Simulation summary

DFT (PBEsol) gives Ta3Nb2Pt (Cmmm) a cell volume per atom of 17.0 Å3/atom.
N12 gives K2MnI6 (Fm-3m, cubic) a cell volume per atom of 38.6 Å3/atom.
GFN1-xTB (tight binding) gives ordered ZrSe1.75S0.25 (R3m, rhombohedral) a cell volume per atom of 26.1 Å3/atom.
DFT (r2SCAN) gives FeNiGe (P-62m, hexagonal) a cell volume per atom of 12.6 Å3/atom.
DFT (PBEsol) predicts that CrAg8 (I4/mmm, tetragonal) has a cell volume per atom of 16.5 Å3/atom.
DFT (PBEsol) gives BaCaNi (P21/m) a cell volume per atom of 33.0 Å3/atom.
Experiment gives AgAl (R-3m) a volume of 17.18 Å³/atom (diffraction). MACE-MPA-0 (machine-learned potential) predicts that AgAl (P4/mmm, tetragonal) has a cell volume per atom of 16.9 Å3/atom.
In the lab, Ba2ZrO4 (I4/mmm) shows a volume of 17.16 Å³/atom (diffraction). hybrid DFT (HSE06) predicts that Ruddlesden-Popper Ba2ZrO4 (I4/mmm) has a cell volume per atom of 16.8 Å3/atom.
DFT (PBEsol) predicts that LaHO2 (P21/m, monoclinic) has a cell volume per atom of 13.0 Å3/atom.
DFT (r2SCAN) predicts that Ti6Ir5 (Cmmm) has a cell volume per atom of 15.7 Å3/atom.
rVV10 predicts that Zr2TiS4Se2 (Cm, monoclinic) has a cell volume per atom of 23.0 Å3/atom.
In experiments on Ti3Al (P63/mmc), the volume is 16.72 Å³/atom (300 K, diffraction). DFT (r2SCAN) gives Ti3Al (Pmmn, orthorhombic) a cell volume per atom of 16.6 Å3/atom.
optB88-vdW predicts that Ca2La2Pd2CuAg (Cm, monoclinic) has a cell volume per atom of 24.9 Å3/atom.
DFT (PBEsol) gives Mg2CdY3Au2Ag (Amm2) a cell volume per atom of 22.1 Å3/atom.
Stillinger-Weber (force field) gives ordered CdS0.6Te0.4 (R3m, rhombohedral) a cell volume per atom of 28.2 Å3/atom.
As measured, HfGeO4 (I41/a) has a volume of 10.34 Å³/atom (diffraction). DFT (r2SCAN) gives HfGeO4 (I41/amd, tetragonal) a cell volume per atom of 11.5 Å3/atom.